crystal & symmetry & case & method & remark & result & measured \\
\hline
full-Heusler InTiNi$_{2}$ & - & - & rVV10 & - & spin moment of Ni 0.00 μB; spin moment of Ti 0.00 μB & - \\
brown phase BaNd2CuO5 & - & - & LDA & - & volume 13.9 Å³ per atom & volume 14.49 Å³/atom (diffraction) \\
Ti2GaN & P63/mmc & - & vdW-DF2 & - & elastic constant C33 237 GPa; elastic constant C44 98.8 GPa; elastic constant C66 92.6 GPa & - \\
orthorhombic ZrCuCsS$_{3}$ & Cmcm & - & HSEsol & - & volume 23.2 Å³ per atom & - \\
type-a CuKF$_{3}$ & - & - & B3LYP & - & calculated band gap 4.34 eV & - \\
YAg2 & I4/mmm & - & SCAN & - & energy of formation -0.37 eV per atom & formation enthalpy -79.8 kJ/mol (high-temperature direct synthesis calorimetry) \\
alpha-Fe2O3 & R-3c & - & BEEF-vdW & - & isotropic shear modulus 67.5 GPa; isotropic Young's modulus 179 GPa; isotropic Poisson's ratio 0.323; elastic constant C11 283 GPa; elastic constant C12 135 GPa; elastic constant C13 107 GPa & shear modulus 91 GPa (hematite, 298 K, isotropic average), Young's modulus 200 GPa (hematite, approximate), Poisson's ratio 0.28 (hematite, isotropic polycrystalline average), C11 355.9 GPa (single crystal, 298 K, ultrasonic) \\
cubic TiBr$_{4}$ & - & - & r2SCAN+rVV10 & - & energy of formation -1.33 eV per atom & formation enthalpy -619.7 kJ/mol (298 K) \\
zircon-type VYO$_{4}$ & - & - & GGA-PBEsol & the highest of several in any direction & LO phonon at Γ 952 cm⁻¹ & - \\
monoclinic ZnNa$_{2}$Ge$_{2}$S$_{6}$ & Cc & - & B3LYP & it relaxed far from the starting structure & calculated least direct gap 3.54 eV & band gap 3.25 eV \\
eskolaite (Cr$_{2}$O$_{3}$) & - & - & revPBE & - & lattice constant a 4.983 Å; lattice constant c 13.867 Å & a = 4.95, c = 13.66 Å (corundum (Al2O3 type)) \\
trogtalite (CoSe$_{2}$) & - & - & B3LYP & - & spin moment of Co 1.13 μB & - \\
trigonal Bi$_{4}$GeTe$_{7}$ & P-3m1 & - & r²SCAN & - & volume 34.8 Å³ per atom & - \\
monoclinic NbInO$_{4}$ & - & - & r2SCAN+D4 & - & bulk modulus 184 GPa & bulk modulus 179 GPa (powder, synchrotron X-ray diffraction under pressure) \\
cubic ordered Ba$_{0.5}$Sr$_{0.5}$TiO$_{3}$ & Fm-3m & r2SCAN-optimized structure & r2SCANh & - & calculated least direct gap 3.03 eV & Ba0.5Sr0.5TiO3 (alloy, Pm-3m): smallest direct gap 3.96 eV (film, optical transmittance) \\
Heusler Rh2CuSn & Fm-3m & - & LAK & - & energy of formation -0.33 eV per atom & - \\